DFT results

BaO6PbSn2 in P4/mmm, #123 by vdW-DF-cx (remark: doubtful: it includes the strain energy of another functional's geometry) → formation energy -1.98 eV atom⁻¹
S2W in P63/mmc, #194 by PBE+D3(BJ) → c33 67.63 GPa, c44 21.87 GPa, Poisson's ratio ν_H in the Hill approximation 0.200
vacancy-ordered double perovskite Cs2I6Pt, (001)-plane biaxial strain: +2.4%, cell clamped out of plane by LDA → calculated direct band gap 0.511 eV [expt.: unstrained Cs2I6Pt (Fm-3m): optical gap = 1.3 eV (powder, UV-vis-NIR with integrating sphere)]
CuCo2O4 in Imma by PBE+U → lattice constant a 5.791 Å, lattice constant b 5.834 Å, lattice constant c 8.287 Å
Nb5Pt3Si8 in Pm, #6 by rev-vdW-DF2 → volume per atom 15.4 A^3/atom
CoCuGe2 in Pmn21, #31, (100)-plane biaxial strain: -0.5% by SevenNet-0 (machine-learned potential) → strain energy 0.109 meV/atom, mean biaxial stress (tension positive) -0.244 GPa
S7SeZn8 in P3m1, #156, uniaxially strained by +2% along [0001] by PET-OMAD-S (machine-learned potential) → volume per atom 19.8 A^3/atom
La2Sb in I4/mmm, #139, (001)-plane biaxial strain: +0.8% by GGA-PBEsol → volume per atom 31.7 A^3/atom [expt.: unstrained La2Sb (I4/mmm): volume = 32.32 Å³/atom (diffraction)]
Ge2N8Si3Sn in Pm, #6, (001)-plane biaxial strain: +3.6% by GLLB-SC → electron effective mass m* 0.33 m_e
GeO6TiZn2 in R3, #146 by MACE-MPA-0+D3(BJ) (machine-learned potential) → volume per atom 10.3 A^3/atom
Fe2TeO6 in P42/mnm, no spin by LDA → calculated VBM–CBM gap 0.00 eV
ClSbW in P-6m2, #187 by rev-vdW-DF2 → volume per atom 21.0 A^3/atom
R8 Si by GGA-PBE → volume per atom 18.3 A^3/atom [expt.: Si (Fd-3m): volume = 20.02 Å³/atom (300 K, diffraction)]
C3GeSi4 in Cm, #8, uniaxially strained by +1% along [001] by GGA-PBEsol → average DOS within approximately ±0.2 eV of the Fermi level 0.114 states/eV per atom, strain energy 0.986 meV/atom, applied uniaxial stress (σ > 0 for tension) 2.501 GPa
NTi in P63/mmc, #194 by GGA-PBEsol → calculated VBM–CBM gap 0.00 eV [expt.: NTi (phase not stated): band gap = 0 eV (metallic, no gap)]
Cd2O7P2 in C2/m, #12 by GGA-PBE → K_0 103 GPa
K2AuAlI6 in P4/mmm, at 6 GPa by GGA-PBE → volumetric strain -16.64 %
GeSi4Sn3 in P2, #3 by PET-OMat-S (machine-learned potential) (remark: without LO-TO splitting) → highest phonon wavenumber at q = 0 (without LO–TO splitting) 406 1/cm
AgCo in Pm-3m, #221 by GGA-PBE → total magnetic moment per atom 0.85 μ_B/atom
Mg2N2Sr in P4mm, #99, -1.5% strain along [100], no Poisson relaxation by GGA-PBEsol → directionally averaged hole effective mass (harmonic mean) 1.137 m_e, strain energy 2.200 meV/atom, applied uniaxial stress (σ > 0 for tension) -2.830 GPa
Pt2Se6Zr in P-3m1, #164 by GGA-PBEsol → average DOS within approximately ±0.2 eV of the Fermi level 0.156 states/eV per atom
HfNb5CN5 in P3m1, at 4 GPa by r²SCAN → calculated VBM–CBM gap 0.00 eV
CaCdZn10 in P6/mmm, #191, uniaxially strained by +1.2% along [11-20] by r²SCAN (remark: doubtful) → strain energy -0.707 meV/atom
AlB3P4 in Pmm2, #25 by GFN1-xTB (tight binding) → volume per atom 18.5 A^3/atom